compound  symmetry  case  functional  remark  result  experiment
ilmenite-type ZnTiO3  -  Ag-for-Zn substitution, 1 out of 8  vdW-DF-cx+U  -  net spin magnetization integrated over the cell 0.999 μB; largest on-site spin moment 0.416 μB  -
La5Si3O  P63/mcm, No. 193  -  HSEsol  -  DOS near EF (about ±0.4 eV) 0.407 states/eV per atom  -
RbLi2AcSb2  C2/m, No. 12  -  PBEsol  -  GH 19.63 GPa; Young's modulus (Voigt–Reuss–Hill average) 46.78 GPa; ν (Hill average) 0.191; isotropic aggregate VP 3.181 km/s; transverse wave speed cT in a polycrystalline solid 1.966 km/s; Debye temperature from elastic constants 205.4 K  -
CdIn4P4S  R3m, No. 160  Al-for-In substitution (site 4 of 4), 1 out of 16  r2SCAN+D3(BJ)-ATM  -  substitutional energy -0.63 eV  -
MgCu3Zn9  P-1, No. 2  neutral missing Cu atom (next to 10 Zn), supercell size: 26 atoms, reference: pure elements  PBEsol  -  defect formation enthalpy ΔHf 0.58 eV  -
KTlI2  R-3m  (11-20) surface, 12.3 Å film  HSE06  -  calculated energy gap 3.55 eV  -
Fr2KYBr6(110) surface  Fm-3m, No. 225  film thickness 16.5 Å  SG4  -  IP 6.07 eV  -
MgMoO4  P4/nbm, No. 125  -  SCAN+rVV10  -  calculated energy gap 2.36 eV  MgMoO4 (C2/m): optical gap 4.97 eV (the energy at which the edge's Urbach tails converge, from 100 to 500 K, by optical absorption, on a single crystal)
Mg3Rh2Cu  P4/mmm, No. 123  -  r²SCAN  -  unit-cell parameter a 3.149 Å; unit cell dimension c 8.974 Å; mass per unit volume 6.388 g/cm3; nearest-neighbor distance averaged over all atoms 2.656 Å; shortest interatomic distance 2.629 Å  -
Mg5Pd4In4  P-1, No. 2  neutral Pd antisite on the In site, 26-atom supercell  r2SCAN+SOC  -  DOS near EF (about ±0.4 eV) 0.306 states/eV per atom  -
TiNbCAs  P-3m1, No. 164  N-for-C substitution (next to 6 Nb), 1 out of 8  optB88-vdW  doubtful: it includes the strain energy of another functional's geometry  substitutional energy -0.88 eV  -
SnPt3S4Se4  P3m1, No. 156  neutral missing Sn atom, supercell size: 48 atoms, reference: pure elements  PBEsol  doubtful: it includes the strain energy of another functional's geometry  defect formation enthalpy ΔHf 4.62 eV  -
Ru4Co9Cu  P3m1, No. 156  -  PBEsol  -  enthalpy of formation 0.13 eV per atom  -
Cs2Fe4SbP3  Amm2  -  r²SCAN  -  enthalpy of formation -0.23 eV per atom  -
Ti2VSn2S10  C2/m, No. 12  freestanding sheet, 1 monolayer  HSEsol  doubtful: this k-mesh is coarse for a metal  IP 6.75 eV  -
HfGe  Fm-3m  (001) surface, 5.4 Å film  r2SCAN+SOC  -  DOS near EF (about ±0.2 eV) 0.332 states/eV per atom  -